InGa4N3Sb2 (R3m) | DFT-r2SCAN | mass per unit volume 6.401 g/cm3 | avg. NN distance rNN 2.254 Å | a-axis lattice constant 3.281 Å | c-axis length 56.71 Å | average distance from the N site to its 4 nearest neighbors 2.026 Å
Li3N (Pm-3m), -2% uniaxial strain along [001] | PET-MAD-S 1.6 (machine-learned potential) | E_strained − E_unstrained 2.158 meV/atom | σ_uniaxial (tensile > 0) -2.457 GPa
Au2GeSSe2 (Imm2) | DFT-r2SCAN | enthalpy of formation -0.04 eV/atom
NaLi2AlF6 (R-3) | WC | calculated smallest valence-to-conduction band gap at the same k-point 7.692 eV
orthorhombic ZrMo2O8, +2% uniaxial strain along [010] | r²SCAN+D3(BJ)-ATM | cell volume per atom 18.2 Å3/atom [expt.: unstrained ZrMo2O8 (Pmn21): volume = 17.87 Å³/atom (diffraction)]
half-Heusler TiCoSb (F-43m), +0.75% biaxial strain in the (001) plane | PET-MAD-S 1.6 (machine-learned potential) | direction-averaged lattice contribution to the thermal conductivity at room temperature 23.68 W/(m K) | 300 K lattice thermal conductivity (LTC) transverse to the c axis 23.52 W/(m K) | κph ∥ c at room temperature 24.01 W/(m K) | mean phonon thermal conductivity κph at room temperature, excluding phonon-isotope scattering 24.37 W/(m K) [expt.: unstrained TiCoSb (F-43m): thermal conductivity = 19 W/(m K) (polycrystal, 295 K)]
ordered Ti0.25Hf0.75 (P4/mmm) | WC | cell volume per atom 20.3 Å3/atom
Si2CN4 (Aea2), +2.4% uniaxial strain along [100] | DFT-PBEsol | E_strained − E_unstrained 3.205 meV/atom | σ_uniaxial (tensile > 0) 3.260 GPa
BaCaAsF (P4/nmm) | DFT (LDA) | enthalpy of formation -2.36 eV/atom
YIn2Te2S2 (Cm) | BEEF-vdW (remark: doubtful: it includes the strain energy of another functional's geometry) | enthalpy of formation -0.82 eV/atom
TiCrC2 (R3m) | RPA@r²SCAN | enthalpy of formation -0.41 eV/atom
NaIn3 (I4/mmm) | DFT-r2SCAN | mass per unit volume 6.049 g/cm3 | avg. NN distance rNN 3.267 Å | a-axis lattice constant 4.620 Å | c-axis length 9.452 Å | average distance from the Na site to its 12 nearest neighbors 3.292 Å
Ag2CdGeS2Te2 (Fmm2) | DFT (LDA) | DOS near EF (about ±0.2 eV) 0.085 states/eV per atom
NbTa2Mo (Fm-3m), on the lattice of NbW2Mo | DFT-r2SCAN | DOS near EF (about ±0.2 eV) 0.979 states/eV per atom | mean carrier speed at the Fermi energy 6.508 10⁵ m/s | direction-averaged Drude plasma frequency 8.964 eV | bulk resistivity × MFP, directional mean 4.717 10⁻¹⁶ Ω m²
RhAl3 (P63/mmc), on the lattice of CoAl3 | DFT-r2SCAN | DOS near EF (about ±0.2 eV) 0.160 states/eV per atom
YGaTe3 (Cmc2_1) | r²SCAN+D3(BJ) | enthalpy of formation -1.01 eV/atom
CsKH2I4 (I422) | DFT-PBEsol | cell volume per atom 37.6 Å3/atom
Al3BN4 (P-43m), -0.5% biaxial strain in the (110) plane | r²SCAN+D4 | calculated energy band gap 3.94 eV
ZrTa2C (P63/mmc), on the lattice of ZrW2C | DFT-PBEsol | DOS near EF (about ±0.2 eV) 0.860 states/eV per atom
SrAuBi (P6_3/mmc) | DFT-PBEsol (remark: without LO-TO splitting) | maximum zone-center phonon frequency (no LO-TO splitting) 129 cm⁻¹
Ga2AlAsSb2 (P3m1), +1.5% uniaxial strain along [0001] | PET-OMat-S (machine-learned potential) | E_strained − E_unstrained 1.857 meV/atom | σ_uniaxial (tensile > 0) 1.409 GPa
CdHg3SSe3 (Pm) | DFT-r2SCAN | frequency of the highest optical mode at Γ in the computed cell 254.9 cm⁻¹ | mixing energy relative to Cd4SSe3 and Hg4SSe3 in the Pm structure 3.045 meV/atom
Pd5In (P-62m), on the lattice of Ag5In | DFT-PBEsol | calculated energy band gap 0.00 eV
Sc3RuAg2 (P4/mmm) | HSEsol (remark: without LO-TO splitting) | maximum zone-center phonon frequency (no LO-TO splitting) 317 cm⁻¹